First-principles data

* CrPS₃Te in C2/m: HSE06 calculated electronic band gap 1.29 eV
* Na₂Li₂PbSb₂, (101̄1)-cut slab, about 8 Å thick (on the ordered crystal's own axes), with In for the outermost Li: HSE06 calculated electronic band gap 0.85 eV
* Mg₂PbF₆(101̄1) surface in P3̄1m, 10.3 Å film: PBEsol calculated electronic band gap 4.90 eV
* In2GaAlSe6 in C2/c, (001) surface, 5.3 Å film: r2SCAN calculated electronic band gap 1.84 eV
* Sc₃Pt₃CuGe₂(101̄0) surface in P6̄2m, 17.0 Å film: HSE06 calculated electronic band gap 0.00 eV
* CoNi₂Al₂, (001)-cut slab, about 7 Å thick (on the ordered crystal's own axes), with Ag for the outermost Ni: HSE06 calculated electronic band gap 0.00 eV
* NbW in Fd-3m: HSE06 calculated electronic band gap 0.00 eV
* Sr₄Sb₂N(1 0 0) surface in I4/mmm, 7.5 Å film: HISS calculated electronic band gap 0.00 eV
* Pd₂AsTe in P6̄m2: WC calculated electronic band gap 0.00 eV
* HfNbPd in P4/nmm, (100) surface, 5.1 Å film: r2SCAN+D3(BJ)-ATM+SOC calculated electronic band gap 0.00 eV
* MoSi2, (101) film, about 12 Å thick, with Ge for the outermost Si: r2SCAN calculated electronic band gap 0.00 eV
* HfNb₂CN₂(1 1 0) surface in I4mm, 6.7 Å film: HISS calculated electronic band gap 0.00 eV
* CdSeO₄(1 0 0) surface in Pmn2₁, 6.6 Å film: HSE06@PBE calculated electronic band gap 4.14 eV
* GaAlGe in F-43m, (110) surface, 11.0 Å film: HSE06 calculated electronic band gap 0.00 eV
* LaFI₂ in P6₃/mmc: rVV10 calculated electronic band gap 2.53 eV
* SrLa₃Pd₄As₄ in C2/m: HSE06 calculated electronic band gap 0.00 eV
* GaAl₂N₃(101̄0) surface in P31m, 4.7 Å film: sX-LDA calculated electronic band gap 2.41 eV; vs observed: GaAl2N3 (alloy, P63mc): band gap 4.87 eV (film, optical transmittance and reflectance)
* ordered Hf₀.₂₅Zr₀.₇₅S₂ in P2/m, 2D slab, 1 layer: HSE03 calculated electronic band gap 1.84 eV
* Sc2BiSbO8 in Cmmm, (010) surface, 6.9 Å film: PBEsol calculated electronic band gap 1.02 eV
* V5Ni in Cmmm, (010) surface, 6.0 Å film: r2SCAN calculated electronic band gap 0.00 eV
* ordered Hg₀.₂Zn₀.₈S₀.₈Se₀.₂ in Imm2: MS0 calculated electronic band gap 1.49 eV
* Hg₆SeSTe₄ in Cm: optB88-vdW calculated electronic band gap 0.00 eV
* Ba₂AgSi in R3m: HSE06 calculated electronic band gap 0.00 eV
* AuCu₂Sn₃(112̄0) surface in R3̄, 7.3 Å film: optB88-vdW calculated electronic band gap 0.00 eV